According to DFT-PBEsol, Mg2ZnS2Se (Cmc21) has a bulk modulus B of 60 GPa.
At the MACE-MPA-0 (machine-learned potential) level, Rb2VSe5 (C2) (remark: not the ground state; without LO-TO splitting) shows a highest phonon wavenumber at q = 0 (without LO–TO splitting) of 369 cm^-1.
At the DFT-r2SCAN level, Zn3CoTe4O12 (P-1) shows a bulk modulus B of 88 GPa.
According to DFT-r2SCAN, Cu3AgHg2Sn2S4Se4 (P1) has a formation enthalpy of -0.3 eV per atom.
At the DFT (LDA) level, the (100) surface of Y2InSn2 (P4/mbm) (11.6 Å thick layer) (remark: doubtful: it includes the strain energy of another functional's geometry) shows a surface energy γ of 0.9 J m-2.
At the DFT-r2SCAN level, MnRu5Ga4 (P4/mmm) shows a lattice constant a of 2.997 Å, a lattice constant c of 14.96 Å, a density of 10.37 g/cm³, a mean nearest-neighbour distance of 2.584 Å and a shortest interatomic distance of 2.579 Å.
At the r2SCAN+D3(BJ)-ATM level, YScCS (R3m) shows an atomic volume of 17 Å^3/atom.
According to DFT-r2SCAN, Ag substituting for Pd (site 1 of 5) in Pd12CuIn3 (P4/mmm) (1 in 24) has a density of electronic states g(E) within roughly 0.4 eV on either side of the Fermi level of 0.693 states/eV per atom.
At the DFT-PBEsol level, Ga2S3 (Cm) shows an atomic volume of 24 Å^3/atom. In experiments on Ga2S3 (Cc), the volume is 21.34 Å³/atom (294 K, diffraction).
According to DFT-r2SCAN, the V_Ag^{0} defect in Au2AgTe4 (C2/c) (supercell size: 28 atoms, reference: pure elements) has an E_form of 0.8 eV.
At the DFT-r2SCAN level, the Ni_In^{0} defect in LiZrNiIn (F-43m) (supercell size: 32 atoms) shows a mean radial shift ⟨Δr⟩ of the defect's first neighbours (negative if inward) of -0.063 Å and a largest host-atom relaxation distance of 0.075 Å.
At the DFT-HSE06 level, the (010) surface of BeZnSe2 (Pmc2_1) (13.2 Å thick layer) shows an electron affinity of 2.8 eV.
At the r2SCAN+D4 level, CaCu12 (C2/m) shows a density of electronic states g(E) within roughly 0.4 eV on either side of the Fermi level of 0.299 states/eV per atom.
At the revPBE0 level, the V_In^{0} defect (site 1 of 5) in In5Ga2P6As (R3m) (supercell size: 42 atoms) (remark: doubtful) shows a net μ_spin per cell of 1 Bohr magnetons and a maximum local spin moment of 0.085 Bohr magnetons.
According to DFT-r2SCAN, the (010) surface of CoNi5Zn6 (Cmmm) (17.4 Å thick layer) has a computed band-gap energy of 0.0 eV.
According to Hartree-Fock, PrTlMo2O8 (P4/nnc) (remark: doubtful) has a computed largest eigenvalue gap in the neighborhood of the Fermi level of 7.343 eV and a computed E_gap (HOMO-LUMO) of 7.343 eV.